We ran SCAN on ZnCd$_5$Te$_6$ (zinc cadmium telluride) in P31m and found that its calculated electronic band gap is 1.02 eV.

When VW$_3$SSe$_7$ in P3m1 is calculated with PBE+D3(BJ), the ΔH$_f$ is -0.63 eV per atom.

We ran LAK on Hf$_3$ZrNb$_2$N$_6$ (hafnium zirconium niobium nitride) in P3m1 and found that its density of electronic states g(E) within roughly 0.4 eV on either side of the Fermi level is 0.365 states/eV per atom.

We ran LDA on Pb3HfNb2O9 in Cmmm (+2% biaxial strain in the (100) plane) and found that its calculated electronic band gap is 0.00 eV.

When L12 ZnPt$_3$ is calculated with RPBE, the volume is 15.4 Å3/atom. Measurements on ZnPt3 (Pm-3m) find a volume of 14.75 Å³/atom (diffraction).

When MnCoF$_4$ (manganese cobalt fluoride) in Cmm2 (under uniaxial strain of +0.8% in the [010] direction) is calculated with MACE-MPA-0 (machine-learned potential), the volume is 13.4 Å3/atom.

When ordered Sn$_{0.125}$Ge$_{0.875}$Se in Cm is calculated with rVV10, the effective mass of electrons is 0.25 m₀.

We ran PBEsol on LiCs$_2$SbI$_6$ in Fm-3m (under biaxial strain of +0.75% in the (001) plane) and found that its mass density is 4.642 g cm⁻³, its mean distance to the closest neighbouring atom is 3.176 Å, its shortest bond length from Li to its first coordination sphere is 2.883 Å, its longest Li–neighbour distance in the first coordination sphere is 2.947 Å and its lattice strain Δd/d$_0$ of the (001) planes is -0.514 %.

We ran RPBE on cubic perovskite SnPbO$_3$ and found that its calculated electronic band gap is 1.61 eV. Experimentally, SnPbO3 (Fd-3m) has a band gap of 2.8 eV (powder, UV-vis diffuse reflectance).

We ran PBEsol on Cr$_3$Ta$_3$C$_4$ (chromium tantalum carbide) in P-3m1 (under 5 GPa pressure) and found that its density of electronic states g(E) within roughly 0.2 eV on either side of the Fermi level is 0.760 states/eV per atom, its degree of spin polarisation around E$_F$ is 4.25 % and its maximum local spin moment is 0.777 μ_B.

We ran SevenNet-0 (machine-learned potential) on GaBNAs in R3m (under 2 GPa pressure) and found that its volume is 13.4 Å3/atom.

We ran PBEsol on KBr (potassium bromide) in Fm-3m (at the lattice parameters of KI) and found that its isotropic shear modulus μ (Hill approximation) is 4.62 GPa, its Hill-averaged Young's modulus is 10.48 GPa, its C11 is 9.47 GPa, its C12 is 2.40 GPa and its C44 is 5.53 GPa. Experiment gives unstrained KBr (Fm-3m) a shear modulus of 7.9 GPa (298 K, Hill average of single-crystal elastic constants, ultrasonic), a C11 of 33.3 GPa (single crystal, 298 K) and a C12 of 5.8 GPa (adiabatic). Experiment gives unstrained KBr (NaCl structure, Fm-3m) a C44 of 5.2 GPa (single crystal, 77 K, adiabatic). Experiment gives unstrained KBr (cubic, Fm-3m) a Young's modulus of 26.9 GPa (single crystal).

We ran PBE on MoGeSi in Cmcm (+1% biaxial strain in the (010) plane) and found that its volume is 14.7 Å3/atom.

When CoNi$_3$Si$_4$ (cobalt nickel silicide) in R3 (under uniaxial strain of +1% in the [0001] direction) is calculated with r2SCAN, the volume is 10.9 Å3/atom.

When MgSn5O6 in P4mm (+2.4% biaxial strain in the (001) plane) is calculated with PBE+D3(BJ) (remark: doubtful), the E(ε) − E(0) is 9.522 meV atom⁻¹.

We ran HSE06@PBE on Ruddlesden-Popper SnSr$_2$O$_4$ in I4/mmm (under biaxial strain of +1.2% in the (100) plane) and found that its calculated min. direct gap is 4.708 eV. Experimentally, unstrained SnSr2O4 (Cmce) has an optical gap of 4.6 eV (roughly, at an unstated temperature, by optical absorption).

When NdOCl in Cmme (under uniaxial strain of +1% in the [100] direction) is calculated with PBE, the volume is 18.7 Å3/atom. Experiment gives unstrained NdOCl (P4/nmm) a volume of 18.25 Å³/atom (diffraction).

We ran HSE06@PBE on K$_4$GeCS$_6$ in P-62m and found that its calculated electronic band gap is 2.64 eV.

We ran PBE+D3+U on intermetallic TmAu in Pm-3m (remark: doubtful: the average over energy may be far from the value at the Fermi level itself, and can even change the other way) and found that its density of electronic states g(E) within roughly 0.2 eV on either side of the Fermi level is 3.979 states/eV per atom, its mean carrier speed at the Fermi energy is 1.224 10⁵ m/s and its degree of spin polarisation around E$_F$ is -85.69 %.

When ordered SnS$_{1.5}$Se$_{0.5}$ in P3m1 ([11-20], [1-100] shear strain component = +1.5%) is calculated with PBE+D3(BJ), the calculated electronic band gap is 0.50 eV.

When rocksalt FeO (under biaxial strain of +2% in the (001) plane) is calculated with LDA, the volume is 9.3 Å3/atom. Experiment gives unstrained FeO (Fm-3m) a volume of 10.12 Å³/atom (298 K, diffraction).

When cubic Cs3AlF6 in Fm-3m (+0.5% uniaxial strain along [110]) is calculated with PBEsol, the static dielectric constant κ is 12.3.

When TaCuAl2 in I4/mmm (on the lattice of TaTiAl2) is calculated with PBE+SOC, the density of electronic states g(E) within roughly 0.2 eV on either side of the Fermi level is 1.174 states/eV per atom and the mean carrier speed at the Fermi energy is 2.445 10⁵ m/s.

We ran PBEsol on a 2D sheet of ordered W$_{0.5}$Mo$_{0.5}$Te$_2$ and found that its density of electronic states g(E) within roughly 0.2 eV on either side of the Fermi level is 0.178 states/eV per atom.